First-principles data

DFT (PBEsol) run on Sn [Fd-3m], at 8 GPa finished: a-axis lattice constant = 6.234 Å, density = 6.509 g/cc, mean nearest-neighbor separation = 2.699 Å, mean distance d_avg of the 4 nearest atoms from the Sn site = 2.699 Å; vs lab value: Sn (grey tin, Fd-3m) at ambient pressure: density 5.75 g/cm³ (293 K); Sn (α, diamond, Fd-3m) at ambient pressure: a = 6.489 Å (below 13 C)
DFT (PBE) run on CsB2C6 [Amm2], [010] axis strained uniaxially by -1.6% finished: a-axis lattice constant = 6.096 Å, lattice parameter b = 5.018 Å, lattice constant c = 9.111 Å, density = 2.700 g/cc, mean nearest-neighbor separation = 1.656 Å, distance from carbon to the closest atom in its first coordination shell = 1.418 Å
DFT (PBEsol) run on ordered AlP0.25Sb0.75 [Pmm2], biaxial ε∥ = +2%, (001) plane finished: a-axis lattice constant = 4.321 Å, lattice parameter b = 8.661 Å, lattice constant c = 5.838 Å, density = 3.832 g/cc, mean nearest-neighbor separation = 2.543 Å, distance from antimony to the closest atom in its first coordination shell = 2.657 Å
DFT (PBEsol) run on BaNiS2 [P4/nmm], -1% uniaxial strain along [110] finished: a-axis lattice constant = 4.322 Å, lattice constant c = 8.774 Å, density = 5.271 g/cc, mean nearest-neighbor separation = 2.471 Å, distance from barium to the closest atom in its first coordination shell = 3.064 Å, maximum first-shell bond length around barium = 3.594 Å; vs lab value: unstrained BaNiS2 (P4/nmm): a = 4.43, c = 8.893 Å (diffraction); unstrained BaNiS2 (tetragonal, P4/nmm): density 4.94 g/cm³ (single crystal, directly measured density)
DFT (r2SCAN) run on Ca4PdO6 [R-3c], -1.2% biaxial strain in the (0001) plane finished: a-axis lattice constant = 9.187 Å, lattice constant c = 11.31 Å, density = 4.373 g/cc, mean nearest-neighbor separation = 2.158 Å, distance from palladium to the closest atom in its first coordination shell = 2.018 Å, maximum first-shell bond length around palladium = 2.018 Å
DFT (PBE) run on manganese aluminum boride MAB phase [Cmmm], [100] axis strained uniaxially by +1% finished: a-axis lattice constant = 2.922 Å, lattice parameter b = 11.02 Å, lattice constant c = 2.826 Å, density = 5.784 g/cc, mean nearest-neighbor separation = 2.011 Å, distance from aluminum to the closest atom in its first coordination shell = 2.274 Å; vs lab value: Mn2AlB2 (Cmmm): a = 2.923, b = 11.07, c = 2.899 Å (powder X-ray diffraction, on the paper's own axes)
DFT (r2SCAN) run on ZrTaTi6Si8 [Pmm2], at p = 4 GPa finished: a-axis lattice constant = 3.622 Å, lattice parameter b = 7.596 Å, lattice constant c = 8.504 Å, density = 5.565 g/cc, mean nearest-neighbor separation = 2.614 Å, distance from titanium to the closest atom in its first coordination shell = 2.568 Å
PBE+D3(BJ) run on VW2NbS8 [P3m1], biaxial ε∥ = +0.75%, (0001) plane finished: a-axis lattice constant = 3.211 Å, lattice constant c = 23.79 Å, density = 6.004 g/cc, mean nearest-neighbor separation = 2.411 Å, distance from vanadium to the closest atom in its first coordination shell = 2.360 Å, maximum first-shell bond length around vanadium = 2.364 Å
DFT (PBE) run on Sr2ZrVS6 [P-3m1] finished: a-axis lattice constant = 6.697 Å, lattice constant c = 5.931 Å, density = 3.674 g/cc, mean nearest-neighbor separation = 2.562 Å
DFT (PBE) run on PdPtGeSi [Pm], at 2.5 GPa finished: a-axis lattice constant = 5.686 Å, lattice parameter b = 3.600 Å, lattice constant c = 6.152 Å, density = 10.61 g/cc, mean nearest-neighbor separation = 2.460 Å, distance from platinum to the closest atom in its first coordination shell = 2.424 Å
DFT (PBE) run on Zn3SeTe2 [Cmc21], biaxial ε∥ = +3%, (001) plane finished: a-axis lattice constant = 4.382 Å, lattice parameter b = 22.71 Å, lattice constant c = 6.875 Å, density = 5.149 g/cc, mean nearest-neighbor separation = 2.602 Å, distance from tellurium to the closest atom in its first coordination shell = 2.650 Å
DFT (r2SCAN) run on beta-Ge3N4 [P63/m] finished: a-axis lattice constant = 8.051 Å, lattice constant c = 3.083 Å, density = 5.256 g/cc, mean nearest-neighbor separation = 1.836 Å; vs lab value: a = 8.038, c = 3.074 Å (β); Ge3N4 (phase not stated): density 5.2 g/cm³
DFT (r2SCAN) run on tetragonal perovskite lead titanate, at p = 8 GPa finished: a-axis lattice constant = 3.876 Å, lattice constant c = 3.962 Å, density = 8.454 g/cc, mean nearest-neighbor separation = 2.020 Å, distance from oxygen to the closest atom in its first coordination shell = 1.819 Å, maximum first-shell bond length around oxygen = 1.950 Å; vs lab value: PbTiO3 (P4mm) at ambient pressure: density 7.9 g/cm³ (single crystal); PbTiO3 (tetragonal perovskite, P4mm) at ambient pressure: a = 3.904, c = 4.152 Å (300 K)
DFT (PBE) run on HfFe5Sn2Ge2 [Cm] finished: a-axis lattice constant = 9.118 Å, lattice parameter b = 5.377 Å, lattice constant c = 7.170 Å, density = 8.574 g/cc, mean nearest-neighbor separation = 2.555 Å, lattice parameter β (conventional cell) = 112.2 °
DFT (PBEsol) run on NiCuSe2S2 [P2/m] finished: a-axis lattice constant = 4.792 Å, lattice parameter b = 3.642 Å, lattice constant c = 5.747 Å, density = 5.700 g/cc, mean nearest-neighbor separation = 2.288 Å, lattice parameter β (conventional cell) = 90.69 °
DFT (PBEsol) run on Nb4CN3 [P-3m1], biaxial ε∥ = -0.8%, (11-20) plane finished: a-axis lattice constant = 2.970 Å, lattice constant c = 10.85 Å, density = 8.472 g/cc, mean nearest-neighbor separation = 2.169 Å, distance from niobium to the closest atom in its first coordination shell = 2.165 Å, maximum first-shell bond length around niobium = 2.228 Å
r2SCAN+rVV10 run on BN [P-6m2] finished: a-axis lattice constant = 2.500 Å, density = 2.340 g/cc, mean nearest-neighbor separation = 1.444 Å; vs lab value: a = 2.504, c = 6.661 Å (α, hexagonal); BN (cubic (β), F-43m): density 3480 kg/m³
DFT (r2SCAN) run on TaNbN [Cm] finished: a-axis lattice constant = 5.299 Å, lattice parameter b = 9.181 Å, lattice constant c = 4.955 Å, density = 11.90 g/cc, mean nearest-neighbor separation = 2.152 Å, lattice parameter β (conventional cell) = 90.01 °
DFT (PBE) run on ordered ZrIn1.5Al1.5 [P-4m2], [001] axis strained uniaxially by -1.5% finished: a-axis lattice constant = 4.326 Å, lattice constant c = 8.506 Å, density = 6.340 g/cc, mean nearest-neighbor separation = 3.006 Å, distance from zirconium to the closest atom in its first coordination shell = 2.985 Å, maximum first-shell bond length around zirconium = 3.083 Å
DFT (PBEsol) run on Ni [Fm-3m] finished: a-axis lattice constant = 3.461 Å, density = 9.401 g/cc, mean nearest-neighbor separation = 2.448 Å; vs lab value: a = 3.52 Å, density 8.9 g/cm³ (cubic, 293 K)
PBE+U run on β-Ni2As2O7 [C2/m] finished: a-axis lattice constant = 6.457 Å, lattice parameter b = 8.683 Å, lattice constant c = 4.827 Å, lattice parameter β (conventional cell) = 101.6 °
DFT (PBE) run on CrFeO3 [R-3] finished: a-axis lattice constant = 5.029 Å, lattice constant c = 13.72 Å, density = 5.165 g/cc, mean nearest-neighbor separation = 1.941 Å, distance from oxygen to the closest atom in its first coordination shell = 1.938 Å, maximum first-shell bond length around oxygen = 2.240 Å; vs lab value: CrFeO3 (R-3c): density 5 g/cm³
r2SCAN+rVV10 run on germanium monoxide (GeO) [P4/nmm], at p = 1 GPa finished: a-axis lattice constant = 3.545 Å, lattice constant c = 4.241 Å, density = 5.524 g/cc, mean nearest-neighbor separation = 2.049 Å, distance from germanium to the closest atom in its first coordination shell = 2.049 Å, maximum first-shell bond length around germanium = 2.049 Å
DFT (PBEsol) run on orthorhombic perovskite sodium tantalate [Pnma], at p = 2 GPa finished: a-axis lattice constant = 5.507 Å, lattice parameter b = 7.750 Å, lattice constant c = 5.438 Å, density = 7.210 g/cc, mean nearest-neighbor separation = 2.056 Å, distance from sodium to the closest atom in its first coordination shell = 2.368 Å; vs lab value: NaTaO3 (Pnma): a = 5.494, b = 7.751, c = 5.513 Å (diffraction, on the paper's own axes); NaTaO3 (perovskite type, Pnma) at ambient pressure: density 7.119 g/cm³ (X-ray cell volume)